## TiNbSbO6 (P-1)
r2SCAN+U results
density: 5.36 g/cm³
energy above competing phases: 6 meV/atom

## CaCd2P2 (P-3m1)
DD-RSH-CAM with spin-orbit coupling results
calculated band gap: 1.57 eV
lab value: band gap 1.58 eV (powder, photoluminescence)

## YFe2 (P63/mmc)
r2SCAN results
shear modulus: 23 GPa
Young's modulus: 63 GPa

## Nd4SmN4 (C2/m)
r2SCAN results
energy of formation: -1.45 eV per atom

## Sr3BiN (Pm-3m)
HSE06 results
calculated band gap: 0.94 eV
lab value: band gap 0.89 eV (powder, diffuse reflectance)

## potassium hexachlorocadmate (R-3c)
r2SCAN+rVV10 results
energy of formation: -2.08 eV per atom

## HfZr3O8 (P1)
r2SCAN results
depth of the self-trapped hole's level: 1.48 eV
hole self-trapping energy: 0.471 eV

## LaNi2GeSb (P4/nmm)
r2SCAN results
density: 8.06 g/cm³
energy above competing phases: 8 meV/atom
cohesive energy: 4.69 eV/atom
states at Fermi level: 0.45 per eV per atom